DFT results

Sr$_2$Pb$_4$Te$_5$S [C2/m] | MACE-MPA-0 (machine-learned potential) (remark: without LO-TO splitting) | ω$_{max}$(Γ) 177 cm-1
InGaSe2Te [Cm], -2.25% biaxial strain in the (001) plane, other dimensions held | rVV10 | lowest zone-centre optic mode frequency (negative when imaginary) 10.18 cm-1
LaHf$_2$Zn [P4/mmm] | HSE06 | DOS near E$_F$ (about ±0.2 eV) 0.529 states/eV per atom | average band velocity magnitude at E$_F$ 3.573 10⁵ m/s
Al$_4$PAs$_2$Sb [R3m] | r2SCAN (remark: without LO-TO splitting) | ω$_{max}$(Γ) 439 cm-1
CsGeF$_3$ [R3c] | r2SCAN | atomic volume 22 Å^3/atom
ZrTiVN$_3$ [P312] | PET-OMat-S (machine-learned potential) | elastic stiffness c44 133.9 GPa | isotropic Poisson ratio (VRH) 0.267 | longitudinal sound velocity v$_l$ (polycrystalline) 8.341 km s⁻¹ | transverse wave speed c$_T$ in a polycrystalline solid 4.701 km s⁻¹ | Debye temperature from elastic constants 710.2 K
Tl3Ga3S3Te2Se [P31m] | rVV10 | polycrystalline shear modulus in the Voigt-Reuss-Hill approximation 11.41 GPa | VRH Young's modulus 29.95 GPa | elastic stiffness c11 51.93 GPa | elastic stiffness c12 16.36 GPa | elastic stiffness c13 19.35 GPa
SrCaCd$_2$Sn$_2$ [P3m1] | LDA (remark: doubtful: it includes the strain energy of another functional's geometry) | ΔH$_f$ -0.6 eV atom⁻¹
RbCaSbI$_6$ [P312], -0.75% (0001) biaxial strain | PBEsol (remark: without LO-TO splitting) | ω$_{max}$(Γ) 192 cm-1
In2AlBi3 [Cm, monoclinic] | PET-OMAD-S (machine-learned potential) | atomic volume 28 Å^3/atom
Ca$_3$PtO$_4$ [I4/mmm] | RS-DDH | computed E$_g$ (direct) 4.438 eV
BaInAs [P3m1] | PET-MAD-S 1.6 (machine-learned potential) | lowest zone-centre optic mode frequency (negative when imaginary) 90.86 cm-1
Zr$_2$N [P-3m1] | HSE06 | ΔH$_f$ -1.3 eV atom⁻¹
BeCdSSe [Pmm2] | vdW-DF3-opt1 | computed band-gap energy 1.6 eV
4H-Ag, -2% (0001) biaxial strain | r2SCAN-L | atomic volume 17 Å^3/atom; vs measured: unstrained Ag (P63/mmc): volume = 18.04 Å³/atom (diffraction)
CsZnScF6 [P312] | r2SCAN | ΔH$_f$ -3.4 eV atom⁻¹